Computed values

- brownmillerite-type Sr2In2O5: DFT (PBEsol) (remark: without LO-TO splitting) maximum zone-center phonon frequency (no LO-TO splitting) 664 1/cm
- YGaF6 [Fm-3m], under biaxial strain of +2% in the (001) plane, other dimensions fixed: r2SCAN meta-GGA (remark: without LO-TO splitting) maximum zone-center phonon frequency (no LO-TO splitting) 616 1/cm
- Ba2RuRhGe2 [P-4m2]: vdW-DF-C09 (remark: without LO-TO splitting) maximum zone-center phonon frequency (no LO-TO splitting) 239 1/cm
- K3ClBr2 [P-3m1]: DFT (PBEsol) (remark: without LO-TO splitting) maximum zone-center phonon frequency (no LO-TO splitting) 165 1/cm
- SrCa3Pb6Ga2 [R3m], same cell size and shape as SrCa3Mg6Ga2: PET-OMat-S (machine-learned potential) (remark: without LO-TO splitting) maximum zone-center phonon frequency (no LO-TO splitting) 168 1/cm
- MnCo4Ga3 [R-3m], under biaxial strain of -3.6% in the (0001) plane, other dimensions fixed: DFT (PBEsol) (remark: without LO-TO splitting) maximum zone-center phonon frequency (no LO-TO splitting) 319 1/cm
- Ti2NbZn [I4/mmm]: DFT (PBEsol) (remark: without LO-TO splitting) maximum zone-center phonon frequency (no LO-TO splitting) 276 1/cm
- TaCoGe [P4/nmm]: r2SCAN meta-GGA (remark: without LO-TO splitting) maximum zone-center phonon frequency (no LO-TO splitting) 323 1/cm
- Hg4Cu4As3P [I4mm]: DFT (PBEsol) (remark: without LO-TO splitting) maximum zone-center phonon frequency (no LO-TO splitting) 291 1/cm
- CsMg4Bi3 [P4/mmm]: MACE-MPA-0 (machine-learned potential) (remark: without LO-TO splitting) maximum zone-center phonon frequency (no LO-TO splitting) 222 1/cm
- MoP [P-6m2], +3% biaxial strain in the (11-20) plane: HSE06 hybrid DFT (remark: without LO-TO splitting) maximum zone-center phonon frequency (no LO-TO splitting) 399 1/cm [observed: unstrained MoP (P-6m2): highest zone-centre phonon = 409 cm⁻¹ (single crystal, Raman at room temperature)]
- γ′-Ni3Al [Pm-3m], +1.2% biaxial strain in the (110) plane: HSE06 hybrid DFT (remark: without LO-TO splitting) maximum zone-center phonon frequency (no LO-TO splitting) 329 1/cm